[r2SCAN with spin-orbit coupling] AlI3TeTl2 (P21, monoclinic): spin splitting at the valence edge in r2SCAN = 50 meV, Rashba coefficient of the valence edge in r2SCAN = 0.36 eV Å, share of the valence edge's spins on one axis in r2SCAN = 89 %, overall share of the valence edge's spins on one axis in r2SCAN = 87 %, spin splitting at the conduction edge in r2SCAN = 31 meV
[GGA-PBE] Al2Ba2CaGe2 (Immm, orthorhombic): net magnetic moment = 0.0 μB per atom
[VASP (PBEsol)] InAs, doped with 10^18.6 cm⁻³ Zn, grown at 400 °C with anion share 0.5 and 10^−2.5 bar of hydrogen, annealed at 375 °C (remark: in holes, at the solubility limit): log10 of the doping limit per cm³ = 20.07
[GGA-PBE] L12 TiIr3 (Pm-3m), (111) surface: surface energy = 2.5 J/m²
[HSE] Na2O4RbV (I-42m, tetragonal): calculated band gap = 5.5 eV
[r²SCAN] RbMgF3 (rubidium magnesium trifluoride) (P63/mmc, hexagonal): volume = 16 Å³ per atom
[GGA-PBE] BaGe2Ru2 (Fddd, orthorhombic): volume = 22 Å³ per atom
[VASP (PBE)] C in Si(001) under +3% strain exposed to As at Δμ_As = −0.03 eV: surface energy = 0.449 J/m², clearing potential = -0.829 eV, mean surface stress = 1.67 N/m, distance to a phase boundary = 0.73 eV, segregation energy = 0.506 eV
[GGA-PBE] Ni2B (dinickel boride) (I4/mcm, tetragonal), (112) surface, ISPIN = 1: surface energy = 2.2 J/m²
[GGA-PBE] Be2Cu (Fd-3m, cubic): volume = 9 Å³ per atom
[r²SCAN] Cs2SnO3 (cesium stannate) (Cmcm, orthorhombic), (311) surface: surface energy = 0.4 J/m²
[our DFT code (r2SCAN)] BAs, doped with 10^18.95 cm⁻³ Be, grown at 900 °C with anion share 0.25 (remark: an upper limit): log10 of the compensating charge per cm³ = 12
[r²SCAN] IrLi2Mg(331) surface (F-43m, cubic): surface energy = 1.1 J/m²
[r²SCAN] NiBe4Al (R-3m): volume = 9 Å³ per atom
[GGA-PBE] Rh2BeH2 (I4/mmm), (001) surface: surface energy = 1.4 J/m²
[r2SCAN+rVV10] Ba3BiN (P63/mmc, hexagonal): density = 6.30 g/cm³, energy above competing phases = -160 meV/atom, cohesive energy = 3.89 eV/atom
[HSE] H2N2Th (Pa-3, cubic): calculated band gap = 4.3 eV
[r²SCAN] Ga2Os2Ti (I4/mmm, tetragonal): net magnetic moment = 0.0 μB per atom
[our DFT code (PBE)] Pd(111) at −2% strain, 300 °C: lowest exchange energy with the second layer = 0.00 eV, CO adsorption energy = -1.97 eV, M-CO stretch of atop CO = 456 cm⁻¹, C-O stretch of atop CO = 2062 cm⁻¹
[r²SCAN] Lu3Pd4 (R-3, rhombohedral): formation energy = -1.0 eV per atom
[GGA-PBE] HoSbTe (Cmcm): volume = 34 Å³ per atom
[PBE with harmonic solubility and trapping] hydrogen dissolved in Ir alloyed with 50 ppm Ti at 555 °C under −1.5 GPa (remark: positive pressure is hydrostatic tension): log10 of the apparent Sieverts' constant in mol/(m³ Pa^½) = -6.01
[DD-RSH-CAM] ClO3PbV (Pca21, orthorhombic): calculated band gap by DD-RSH-CAM = 3.30 eV [measured: ClO3PbV (Pnma): band gap 2.25 eV (powder, diffuse reflectance)]
[r²SCAN] Ba2CaPd2 (P4/mbm, tetragonal): net magnetic moment = 0.0 μB per atom